DFT results

| Crystal | Space group | System | experimental value | Method | Remark | Result |
|---|---|---|---|---|---|---|
| Ta3Nb5Co8 | Cm | - | - | r2SCAN | - | mean interatomic distance between tantalum and its 7 nearest neighbouring atoms 2.571 angstrom; mean interatomic distance between niobium and its 7 nearest neighbouring atoms 2.573 angstrom |
| SrPtAuIn | R3m | - | - | SOGGA | - | electronic density of states near the Fermi level (within about 0.4 eV) 0.411 states/eV per atom |
| ilmenite-type nickel titanium oxide | - | Pb incorporated on the Ni sublattice, 1 in 8 | - | HSE12s | not the ground state | calculated largest gap near EF 3.211 eV; calculated E_gap (HOMO-LUMO) 3.211 eV; net spin magnetisation per cell 14 Bohr magnetons; largest on-site spin moment 1.807 Bohr magnetons |
| ordered Cs₂S₀.₅Se₀.₅ | R-3m | Cl incorporated on the S sublattice, 1 in 4 | - | PBEsol | doubtful | energy of substitution -0.12 eV |
| Li₂RaGeTe₂Se₂ | Fmm2 | - | - | LAK | - | average electron effective mass 0.39 m0 |
| Sb6Se4S2Te3 | P-1 | - | - | rev-vdW-DF2 | - | direction-averaged hole mass mh (harmonic mean) 0.212 m0 |
| beta-zinc molybdate | - | - | band gap = 3.22 eV (wolframite) | RS-DDH | - | calculated largest gap near EF 3.859 eV; calculated E_gap (HOMO-LUMO) 3.859 eV |
| ZrNiGa | P-62m | (10-10) surface, 17.7 Å film | - | PBEsol | - | work function Φ 3.85 eV |
| NaLiO2 | P63/mmc | (11-20) surface, 8.2 Å film | - | HISS | - | calculated lowest direct band-gap energy E_dir 4.603 eV |
| AgAlS₂ (silver aluminum disulfide) | Pna2₁ | (100) face, 6.6 Å film | bulk AgAlS2 (I-42d): band gap = 3.13 eV (single crystal, room-temperature gap) | PBEsol | - | calculated lowest direct band-gap energy E_dir 1.990 eV |
| YAgSTe | P2₁ | - | - | PBEsol | - | incompressibility 58 GPa |
| Ti₄CO₅ | C2/m | - | - | PBEsol | - | average volume per atom 10.7 Å³ per atom |
| Fe7NiB4 | Amm2 | neutral Fe vacancy (site 2 of 5), 36-atom cell, from the pure elements | - | r2SCAN | - | formation enthalpy 2.09 eV |
| HfSn2GeO8 | Cmmm | neutral Sn vacancy, 24-atom cell | - | LDA | doubtful: the moment doesn't fit the electron count, so bands are partly filled on this k-mesh | net spin magnetisation per cell 2.105 Bohr magnetons; largest on-site spin moment 0.701 Bohr magnetons |
| Fe2Pt3Ni | P4/mmm | (110) surface, 3.8 Å film | - | HSE06 | - | calculated energy gap 0.00 eV |
| KMnTe₂ | I-4m2 | (100) face, 8.5 Å film | - | HSE06 | doubtful: it includes the strain energy of another functional's geometry | surface formation energy 0.19 J/m² |